First-principles data

| crystal | symmetry | system | functional | remark | result | measured |
|---|---|---|---|---|---|---|
| ordered Sn0.25Si0.25Ge0.5 | P-4m2 | - | GFN1-xTB (tight binding) | - | maximum phonon frequency at Γ (simulation cell) 333.5 cm-1; excess enthalpy over a mechanical mixture of F-43m SiGe and F-43m SnGe -32.04 meV per atom | - |
| TaAg2In | P4mm | - | DFT (PBEsol) | - | Θ_D (elastic) 254.7 K | - |
| ZrTaWMo | Pm | - | DFT-LDA | - | average volume per atom 17 Å³ per atom | - |
| Mn2GeTe4 | I-42m | - | DFT (PBEsol) | - | transverse elastic wave velocity in the polycrystal 1.417 km s⁻¹; Θ_D (elastic) 152.4 K | - |
| Mg2AsP7 | P1 | +1% biaxial strain in the (001) plane | PET-MAD-S 1.6 (machine-learned potential) | without LO-TO splitting | maximum zone-center phonon frequency (no LO-TO splitting) 453 cm-1 | - |
| Bi4As2Se3O | Cm | - | DFT (PBEsol) | - | G_VRH 16.52 GPa; polycrystalline Young's modulus (Hill) 42.96 GPa; Poisson's ratio from the Hill-averaged bulk and shear moduli 0.300; longitudinal wave velocity of the polycrystalline aggregate 2.694 km s⁻¹; transverse elastic wave velocity in the polycrystal 1.438 km s⁻¹ | - |
| Ti3Ir | Fm-3m | - | DFT (PBEsol) | without LO-TO splitting | maximum zone-center phonon frequency (no LO-TO splitting) 233 cm-1 | - |
| ordered Zr3In0.5Ga0.5 | Pm-3 | - | DFT (PBEsol) | - | bulk modulus B_0 107 GPa | - |
| LiAu5Al | P4/mmm | - | OFR2 | - | ΔH_f -0.3 eV/atom | - |
| Mg3Au2Cu | Cmmm | - | AM05 | - | ΔH_f -0.4 eV/atom | - |
| FeCu2Pt | P4/mmm | - | r2SCAN meta-GGA | - | average DOS within approximately ±0.4 eV of the Fermi level 0.564 states/eV per atom; spin polarization near E_F -64.15 %; maximum phonon frequency at Γ (simulation cell) 258.4 cm-1; maximum spin magnetic moment on a single atom 3.254 μB | - |
| Pb3Cd2SeTe4 | R-3m | - | TM | - | average volume per atom 30 Å³ per atom | - |
| Zr2N2S | I4/mmm | - | DFT (PBEsol) | - | average volume per atom 20 Å³ per atom | Zr2N2S (P-3m1): volume 14.43 Å³/atom (diffraction) |
| VNIBr3 | P-1 | - | DFT-LDA | - | lowest zone-centre optic mode frequency (negative when imaginary) 40.20 cm-1 | - |
| LaBiO2Se | P2_1/m | - | HSE06 hybrid DFT | - | calculated band gap E_g 3.1 eV | - |
| EuMn2Bi2 | P-3m1 | - | r2SCAN+SOC | not the ground state | net magnetic moment μ 3.3 μB per atom | - |
| germanium disulphide (GeS2) | P3_121 | (0001) plane strained biaxially by +0.75% | HISS | - | lowest zone-centre optic mode frequency (negative when imaginary) 53.05 cm-1 | - |
| WRh2 | Immm | same cell size and shape as WCo2 | PET-OMat-S (machine-learned potential) | - | lowest zone-centre optic mode frequency (negative when imaginary) 167.7 cm-1 | - |
| zinc telluride (ZnTe) | R3m | - | Stillinger-Weber (force field) | - | average volume per atom 28 Å³ per atom | ZnTe (F-43m): volume 28.08 Å³/atom (diffraction) |
| TiTa2Ir | P4_2/mmc | - | DFT-LDA | - | ΔH_f -0.5 eV/atom | - |
| ordered K0.5Rb0.5MgP | P4mm | - | r2SCAN meta-GGA | - | average volume per atom 26 Å³ per atom | - |
| NbPdAl | P6_3/mmc | same cell size and shape as NbPdGa | LDA+SOC | - | average DOS within approximately ±0.2 eV of the Fermi level 0.692 states/eV per atom | - |
| La3YS8 | P1 | - | optPBE-vdW | doubtful: it relaxed to a cell whose proportions differ from the given one's by over 8% | average volume per atom 26 Å³ per atom | - |
| Cd4HgS4Te | Imm2 | -2% biaxial strain in the (001) plane | HSE06 hybrid DFT | - | average volume per atom 27 Å³ per atom | - |
| RbMgP3O6 | R3 | - | MACE-MPA-0 (machine-learned potential) | - | bulk modulus B_0 28 GPa | - |
| SnTi2CGe2 | I-4m2 | - | DFT (PBEsol) | - | average DOS within approximately ±0.2 eV of the Fermi level 0.532 states/eV per atom; G_VRH 13.82 GPa; polycrystalline Young's modulus (Hill) 39.40 GPa; elastic stiffness constant C11 98.30 GPa; elastic stiffness constant C12 79.20 GPa; elastic stiffness constant C13 85.75 GPa | - |
| GdCo2IrPt2 | Imma | - | DFT (PBEsol) | - | crystal density 15.04 g/cm^3; mean nearest-neighbour distance 2.597 Å; lattice parameter along the a axis 8.544 Å; b 8.681 Å; unit-cell edge length c 5.106 Å; mean Ir–neighbor distance (8 nearest neighbors) 2.567 Å | - |
| GdIr2Ga2 | I4/mmm | - | HSE06 hybrid DFT | - | ΔH_f -0.8 eV/atom | - |
| Fr2WOCl5 | I4mm | - | r2SCAN meta-GGA | - | average DOS within approximately ±0.2 eV of the Fermi level 0.517 states/eV per atom | - |
| antifluorite disodium sulfide | Fm-3m | - | r2SCAN meta-GGA | - | calculated minimum direct band gap 3.140 eV | - |
| Ga3PAsSb | P3m1 | - | PET-MAD-S 1.6 (machine-learned potential) | - | average volume per atom 24 Å³ per atom | - |
| SnSi2 | I-4m2 | (001) plane strained biaxially by -2% | PET-OMat-S (machine-learned potential) | - | energy relative to the unstrained structure 7.199 meV per atom; half-trace of the in-plane stress tensor (compression negative) -2.326 GPa | - |